antiperovskite Ca$_3$NP [#62] by DFT-PBE → volume 21 Å^3/atom [experimental value: Ca3NP (Pm-3m): volume = 21.16 Å³/atom (diffraction)]
ordered In$_{0.6}$Al$_{0.4}$As$_{0.2}$Sb$_{0.8}$ [#160] by PBE+D3(BJ) (remark: doubtful) → mean density of states in a window of roughly ±0.2 eV centred on E$_F$ 0.030 states/eV per atom